Computed values

formula  symmetry  system  method  remark  ω_max(Γ) [cm-1]  measured
Ge₂SeTe  -  two-dimensional structure  PBEsol  without LO-TO splitting  226  -
K₂MnCl₄Br₂  I4/mmm  -  MACE-MPA-0 (machine-learned potential)  without LO-TO splitting  324  -
CaCoAgSi₂  I4̄m2  -  PBEsol  without LO-TO splitting  385  -
Au₃PSe₄  Pmn2₁  -  PET-MAD-S 1.6 (machine-learned potential)  without LO-TO splitting  373  -
Sn₂Cd₃SeTe₄  I4mm  -  SevenNet-0 (machine-learned potential)  without LO-TO splitting  139  -
CBr3F  Pnma  -  r²SCAN+D3(BJ)  without LO-TO splitting  1066  -
rhombohedral sulfur  R3̄  under 1.5 GPa  r²SCAN+D3(BJ)  without LO-TO splitting  474  S (R-3) at ambient pressure: highest zone-centre phonon 471 cm⁻¹ (183 K, Raman)
SrCu2GeTe4  I-42m  -  SevenNet-l3i5 (machine-learned potential)  without LO-TO splitting  204  -
Cu₂NiSn  P4/mmm  -  HISS  without LO-TO splitting  220  -
LaY₅IrSe₂  Amm2  -  MACE-MPA-0 (machine-learned potential)  without LO-TO splitting  170  -
HgSc₄As₄Se  R3m  -  PET-OMAD-S+D3(BJ) (machine-learned potential)  without LO-TO splitting  297  -
Cd5Hg2Te7  R3m  -  Stillinger-Weber (force field)  without LO-TO splitting  202  -
CoMn₂TaO₆  P1  -  PBEsol  without LO-TO splitting  689  -
B1 indium nitride  -  under biaxial strain of -0.8% in the (001) plane  PBEsol  without LO-TO splitting  305  InN (F-43m): highest zone-centre phonon 457 cm⁻¹ (film, Raman scattering)
Sn₃Zn₄SeTe₆  C2/m  -  PET-OMat-S (machine-learned potential)  without LO-TO splitting  158  -
Ca₂MgSbBi  Cmc2₁  -  PBEsol  without LO-TO splitting  257  -
C₄H₆Cl₁₀Si₄  P1̄  under 4 GPa  r²SCAN+D3(BJ)  without LO-TO splitting  3107  -
La3BiSe2  P-3m1  -  PET-OMat-S (machine-learned potential)  without LO-TO splitting  161  -
Ti₆InBi  Pm3̄  -  PET-MAD-S 1.6 (machine-learned potential)  without LO-TO splitting  284  -
CdAlSbS  R3m  -  PET-OMat-S (machine-learned potential)  without LO-TO splitting  395  -
C₁₄H₁₂F₁₂I₂N₂  P1̄  -  r²SCAN+D3(BJ)  without LO-TO splitting  3115  -
AgHg2GaS4  I-42m  -  PET-MAD-S 1.6 (machine-learned potential)  without LO-TO splitting  331  -
Sn₄PbSi₃  Amm2  -  GFN1-xTB (tight binding)  without LO-TO splitting  398  -
K₂PdSe₂  Cmc2₁  -  MACE-MPA-0 (machine-learned potential)  without LO-TO splitting  220  -